We ran PET-MAD-S 1.6 (machine-learned potential) on monoclinic AlSc2N3 [C2/m, No. 12] (C2/m configuration, 44% heteroatomic pairs) and found that its ΔE_f is -1.9 eV per atom.
When monoclinic AsSb3SeTe5 [Cm, No. 8] is calculated with MACE-MPA-0+D3(BJ) (machine-learned potential), the ΔE_f is -0.1 eV per atom.
We ran LDA on pyrochlore cadmium pyroniobate (remark: doubtful: it includes the strain energy of another functional's geometry) and found that its ΔE_f is -2.4 eV per atom.
When Mg7Al [P-6m2] is calculated with PBE (remark: doubtful: it includes the strain energy of another functional's geometry), the ΔE_f is 0.0 eV per atom.
We ran r2SCAN on orthorhombic InCuO [Cmme, No. 67] (remark: doubtful: it includes the strain energy of another functional's geometry) and found that its ΔE_f is -0.6 eV per atom.
When Mg2AuAgZn2 [P-6m2] is calculated with SevenNet-l3i5 (machine-learned potential), the ΔE_f is -0.3 eV per atom.
When a sheet of SnZnSeTe is calculated with PET-OMat-S (machine-learned potential) (remark: doubtful: it includes the strain energy of another functional's geometry), the ΔE_f is -0.3 eV per atom.
When rhombohedral Fe4O3S3 [R32, No. 155] is calculated with TPSS (remark: not the ground state; doubtful: it includes the strain energy of another functional's geometry), the ΔE_f is -0.6 eV per atom.
When trigonal NbWS3Se [P3m1, No. 156] is calculated with rev-vdW-DF2, the ΔE_f is -1.0 eV per atom.
We ran PET-OMat-S (machine-learned potential) on orthorhombic SrAl3Ga [Cccm, No. 66] and found that its ΔE_f is -0.3 eV per atom.
When tetragonal yttrium tantalate (YTaO4) [P-4m2, No. 115] is calculated with PBEsol, the ΔE_f is -3.1 eV per atom. Experimentally, YTaO4 (M' monoclinic, P2/c) has a formation enthalpy of -2067 kJ/mol (powder, 298 K, oxide melt solution calorimetry with literature oxide enthalpies).
We ran PBEsol on monoclinic Y2ScInN4 [P2/m, No. 10] and found that its ΔE_f is -1.4 eV per atom.
When orthorhombic Zr3HfO8 [Amm2, No. 38] is calculated with SevenNet-l3i5 (machine-learned potential), the ΔE_f is -3.4 eV per atom.
When hexagonal Ir2Cu3Al3 [P-6m2, No. 187] is calculated with PBE, the ΔE_f is -0.3 eV per atom.
When VWCN [R3m] is calculated with PW91 (remark: doubtful: it includes the strain energy of another functional's geometry), the ΔE_f is -0.5 eV per atom.
When trigonal In6P3As2Sb [P3m1, No. 156] is calculated with rev-vdW-DF2 (remark: doubtful: it includes the strain energy of another functional's geometry), the ΔE_f is -0.1 eV per atom.